DFT results

## α-GaN
PBEsol results
mean atomic volume: 11.4 Å3/atom
measured: volume = 11.52 Å³/atom (diffraction)

## NiPS3 (C2/m), +1% uniaxial strain along [100]
MACE-MPA-0+D3(BJ) (machine-learned potential) results
mean atomic volume: 18.1 Å3/atom

## orthorhombic Ga2InP2As (#44)
GFN1-xTB (tight binding) results
mean atomic volume: 23.6 Å3/atom

## orthorhombic Pd5AuSn2 (#25), at 2.5 GPa
PET-OMat-S (machine-learned potential) results
mean atomic volume: 16.6 Å3/atom

## tetragonal Hf2N (#136), -1% biaxial strain in the (001) plane
PBEsol results
mean atomic volume: 14.8 Å3/atom

## tetragonal Ca2TiRuO6 (#87)
MACE-MPA-0 (machine-learned potential) results
mean atomic volume: 11.7 Å3/atom

## CrB-type MoB, at 10 GPa
PBE results
mean atomic volume: 10.1 Å3/atom
measured: MoB (I41/amd) at ambient pressure: volume = 10.23 Å³/atom (diffraction)

## monoclinic Ta8CN7 (#6), -3% uniaxial strain along [100]
PET-MAD-S 1.6 (machine-learned potential) results
mean atomic volume: 13.1 Å3/atom

## 33R-SiC (#160)
LDA results
mean atomic volume: 10.2 Å3/atom
measured: SiC (P3m1): volume = 10.33 Å³/atom (diffraction)

## CsCl-type CsI (#221)
SevenNet-l3i5+D3(BJ) (machine-learned potential) results
mean atomic volume: 47.4 Å3/atom
measured: volume = 47.62 Å³/atom (diffraction)

## rock-salt CsBr (Fm-3m), at 3 GPa
LDA results
mean atomic volume: 38.8 Å3/atom

## orthorhombic TaReSi (#46), +1.5% biaxial strain in the (100) plane
PBEsol results
mean atomic volume: 14.9 Å3/atom

## orthorhombic Sb3O7F (#65), +1% biaxial strain in the (010) plane
PBE results
mean atomic volume: 12.7 Å3/atom

## gamma-Ge3N4 (Fd-3m)
PBE results
mean atomic volume: 10.4 Å3/atom

## monoclinic VMn3P4O16 (#6)
PBE+U results
mean atomic volume: 12.2 Å3/atom

## rhombohedral LiAgTa2O6 (#146)
PBEsol results
mean atomic volume: 11.4 Å3/atom

## SnSiSSe3 (P3m1)
PET-MAD-S 1.6+D3(BJ) (machine-learned potential) results
mean atomic volume: 22.8 Å3/atom

## trigonal Pd3AuSn2 (#164), +1% uniaxial strain along [1-100]
PW91 results
mean atomic volume: 18.1 Å3/atom

## B3 HfN, +2% biaxial strain in the (110) plane
PBEsol results
mean atomic volume: 14.9 Å3/atom
measured: unstrained HfN (Fm-3m): volume = 11.53 Å³/atom (diffraction)

## orthorhombic MnFe2Co4Ni5 (#25), +0.8% biaxial strain in the (001) plane
PBE results
mean atomic volume: 11.2 Å3/atom

## rhombohedral GaAl4P5 (#160), +2% biaxial strain in the (0001) plane
PET-OMat-S (machine-learned potential) results
mean atomic volume: 21.5 Å3/atom

## CSi7 (Cm), -1.5% biaxial strain in the (001) plane
PBEsol results
mean atomic volume: 16.9 Å3/atom

## orthorhombic GeS (Pnma), -1% uniaxial strain along [001]
rev-vdW-DF2 results
mean atomic volume: 20.7 Å3/atom
measured: unstrained GeS (Pnma): volume = 20.48 Å³/atom (diffraction)

## orthorhombic Fe2PtPd (#65), at 6 GPa
PET-OMat-S (machine-learned potential) results
mean atomic volume: 12.7 Å3/atom